DFT results

[DFT (PBE)] Ba2RuSnO6 (space group P4/mmm, No. 123), +2% uniaxial strain along [100], other dimensions held: computed band-gap energy = 0.0 eV
[DFT (r2SCAN)] Ga3AlNAs3 (space group Cm, No. 8) (remark: doubtful: it includes the strain energy of another functional's geometry): heat of formation = -0.4 eV/atom
[CHGNet 0.3.0+D3(BJ) (machine-learned potential)] alpha-Bi2O3 (space group P21/c), +1.5% biaxial strain in the (010) plane (remark: doubtful: it relaxed to a cell whose proportions differ from the given one's by over 8%): strain energy per atom = 2.160 meV atom⁻¹, mean in-plane stress (negative in compression) = 1.442 GPa
[DFT (PBEsol)] ordered Hf0.5Ti0.5O2 (space group I-4m2, No. 119), +2% uniaxial strain along [001], other dimensions held: avg. NN distance r_NN = 1.990 Å, shortest Hf–X distance (X in the first shell) = 2.021 Å, maximum first-shell bond length around hafnium = 2.151 Å
[SevenNet-l3i5 (machine-learned potential)] Na2Mn2CS (space group P4mm, No. 99) (remark: doubtful: it relaxed to a cell whose proportions differ from the given one's by over 8%): bulk modulus B_0 = 25 GPa
[HSEsol] cubic BaRuO3: total magnetic moment per atom = 0.4 μ_B/atom; vs experiment: saturation moment per atom 0.16 μB (3C cubic perovskite)
[DFT (r2SCAN)] AlB2N3 (space group Cm, No. 8): V/N = 9 Å3/atom
[DFT (PBE)] CuCoAl2 (space group Fm-3m, No. 225) (remark: without LO-TO splitting): highest optical phonon frequency at Γ = 315 1/cm
[DFT (PBEsol)] ordered Al0.5In0.5 (space group R-3m, No. 166): V/N = 21 Å3/atom
[PBE+D3(BJ)] LiCuBr2 (space group P-4m2, No. 115): mass density = 4.369 g/cc, avg. NN distance r_NN = 2.483 Å, lattice constant a = 4.127 Å, c = 5.139 Å, mean distance between the lithium site and the 8 closest atoms = 2.701 Å
[HSE06@PBE] YLuAl2O6 (space group I-42m, No. 121): computed band-gap energy = 5.7 eV
[DFT (PBE)] HfZr2N3 (space group I4/mmm): heat of formation = -1.7 eV/atom